Computed values

At the DFT-PBE level, Co5Ag6Ir (P3m1) shows a formation energy of 0.30 eV/atom.
According to DFT (r2SCAN), YTaO4 (yttrium tantalate) (P-4m2) has a formation energy of -3.33 eV/atom. In experiments on YTaO4 (M' monoclinic, P2/c), the formation enthalpy is -2067 kJ/mol (powder, 298 K, oxide melt solution calorimetry with literature oxide enthalpies).